DFT results

At the r2SCAN+rVV10 level, monoclinic NbTaVC3 (#12) (ordered C2/m structure with 56% unlike-atom pairs) shows a density of states within about 0.4 eV of the Fermi level of 0.419 states/eV per atom.
At the PBE level, a nanosheet of GeSb2Te4 (GST124) (+1% in-plane biaxial strain) (remark: doubtful) shows an ionization energy of 4.6 eV.
At the r2SCAN level, orthorhombic GaIn3SbAs3 (#25) shows a longest distance from As to its first shell of neighbours of 2.654 Å.
According to PBE, MnP-type palladium monogermanide (#62) ((010) biaxial strain, ε = -2%) has a density of states within about 0.2 eV of the Fermi level of 0.267 states/eV per atom.
At the PBEsol level, cubic CdNi3N (#221) shows an energy of formation of -0.2 eV/atom.
According to PBE+D3(BJ), orthorhombic MoW2TaSe8 (#25) ((010) biaxial strain, ε = -1%) has a longest distance from Mo to its first shell of neighbours of 2.535 Å and a strain normal to the (010) plane of 0.379 %.
According to RPBE, a sheet of Bi2Sb2SeTe5 (+0.75% uniaxial strain along a shortest lattice vector) has an ionization energy of 5.1 eV.
According to PBEsol, normal spinel magnesium gallate (under 1.5 GPa pressure) has a volume of 10 Å³/atom.
According to LDA, rock salt indium monotelluride ((001) biaxial strain, ε = -0.5%) has a density of states within about 0.2 eV of the Fermi level of 0.420 states/eV per atom, an energy relative to the unstrained cell of 0.721 meV/atom and a mean in-plane stress, positive in tension of -0.586 GPa.
In the lab, unstrained FeO (Fm-3m) shows a volume of 10.12 Å³/atom (298 K, diffraction). According to r2SCAN, wüstite (iron(II) oxide) ((111) biaxial strain, ε = +2.4%) has a volume of 10 Å³/atom.
According to optB88-vdW, trigonal Hf2SSeTe2 (#156) (ordered P3m1 structure with 10% unlike-atom pairs) (remark: doubtful: it includes the strain energy of another functional's geometry) has an energy of formation of -1.2 eV/atom.
According to LAK, rhombohedral AlFeBi2O6 (#146) ((0001) biaxial strain, ε = +2%) (remark: not the ground state) has a largest spin moment on one atom of 4.130 μB.
According to GFN1-xTB (tight binding), orthorhombic SnSi7 (#38) ((001) biaxial strain, ε = +1%) has a computed band gap of 0.0 eV.
According to HSE06, tetragonal In4YN5 (#139) (keeping the YSc4N5 lattice) has a computed band gap of 1.4 eV.
According to PET-MAD-S 1.6 (machine-learned potential), hexagonal Ru3LaSi2 (#191) has an energy of formation of -0.7 eV/atom.
At the SevenNet-0 (machine-learned potential) level, orthorhombic Ag2AuI3 (#63) (remark: doubtful: it relaxed to a cell whose proportions differ from the given one's by over 8%) shows a lowest optical phonon at the zone centre (negative if imaginary) of -35.40 cm⁻¹.
At the PBEsol level, MgCdSe2 (R3m) (-1% biaxial strain in the (10-10) plane) shows a volume of 27 Å³/atom.
According to r2SCAN, orthorhombic ZnCd4Te5 (#44) (-3% equibiaxial strain in (001), other strain components zero) (remark: doubtful) has an energy relative to the unstrained cell of 19.54 meV/atom.
At the PBE level, trigonal ZrHfSiO6 (#156) shows an energy of formation of -2.7 eV/atom.
According to PBEsol, BiInGa2O6 (R3) (+1.2% shear strain between [1-100] and [0001]) has a mean electron mass of 0.56 m_e.
According to r2SCAN, monoclinic LiNiSe2S2 (#10) (keeping the NiCuSe2S2 lattice) has a density of states within about 0.2 eV of the Fermi level of 0.481 states/eV per atom.
According to PBEsol+U, tetragonal MgCs3Br5 (#140) (remark: doubtful) has a hole mass (harmonic mean over directions) of 2.252 m_e.
At the HSE06@PBE level, In2GaAlS6 (P-6m2) shows a computed band gap of 1.3 eV.
At the rev-vdW-DF2 level, monoclinic Ge2SSe (#11) (uniaxial strain ∥ [100]: -1.6%) shows a volume of 22 Å³/atom.